Simulation summary

formula & symmetry & system & lab value & functional & remark & result \\
\hline
triclinic GeSi$_{5}$ & P-1, no. 2 & arsenic atom occupying a germanium lattice site, 1 in 4 & - & DFT (PBE) & - & lattice constant a 3.896 Å; lattice constant b 6.752 Å; lattice constant c 10.26 Å; mean distance from the doped site to its 4 nearest neighbours 2.470 Å; change in volume per atom -0.273 % \\
monoclinic ordered CdIn$_{1.5}$Ga$_{0.5}$S$_{4}$ & C2, no. 5 & - & - & r2SCAN meta-GGA & - & density 4.208 g/cm³; mean distance to the nearest neighbour 2.397 Å; lattice constant a 7.936 Å; lattice constant b 11.29 Å; lattice constant c 7.888 Å; β of the conventional cell 90.06 ° \\
MnSe & - & (001) slab, about 10 Å thick, with Fe for the outermost Mn & - & DFT (PBEsol) & - & magnetic moment 1.75 μB/atom \\
wurtzite AlP (11-20) surface & - & 5.8 Å film & - & HSE06 hybrid DFT & - & ionization potential 6.27 eV \\
hexagonal CsLuS$_{2}$ (11-20) surface & P6$_{3}$/mmc, no. 194 & 5.9 Å film & - & HSE06@PBE & - & computed smallest direct gap 2.937 eV \\
rhombohedral ordered Cs$_{0.5}$Rb$_{0.5}$Cl$_{0.5}$I$_{0.5}$ (11-20) surface & R3m, no. 160 & 7.7 Å film & - & DFT (PBE) & - & ionization potential 5.04 eV \\
monoclinic ordered In$_{0.5}$Ga$_{0.5}$P & Cm, no. 8 & - & In0.5Ga0.5P (alloy, F-43m): electron mass = 0.092 m_e (film, optically detected cyclotron resonance) & r2SCAN meta-GGA & doubtful & electron effective mass 0.25 m_e \\
orthorhombic HfZr$_{2}$N$_{3}$ & Immm, no. 71 & - & - & SevenNet-l3i5 (machine-learned potential) & - & bulk modulus 251 GPa \\
InAlPAs & Pm & neutral Al vacancy (site 2 of 3), 24-atom cell, from the pure elements & - & DFT (PBE) & - & formation energy 3.92 eV \\
tetragonal MgCuSb & I-4m2, no. 119 & under -1.5% of biaxial strain in the (001) plane & - & DFT (PBEsol) & - & lattice constant a 4.295 Å; lattice constant c 6.250 Å \\
monoclinic ordered In$_{0.5}$Sc$_{0.25}$Al$_{0.25}$N (0 1 0) surface & Cm, no. 8 & 5.2 Å film & - & HSEsol & - & ionization potential 5.28 eV \\
cubic Ti$_{4}$Fe$_{8}$Sn$_{3}$C & Pm-3m, no. 221 & - & - & DFT-LDA & doubtful: the cell and its end members may not have kept one structure & energy of mixing from TiFe2Sn and TiFe2C in the Fm-3m structure 87.47 meV/atom \\